wurtzite indium arsenide (P63mc, no. 186) / r²SCAN / volume 28.5 Å³ per atom [expt.: InAs (F-43m): volume = 27.79 Å³/atom (diffraction)]
aluminum nitride / LDA / volume 10.3 Å³ per atom [expt.: volume = 10.43 Å³/atom (diffraction)]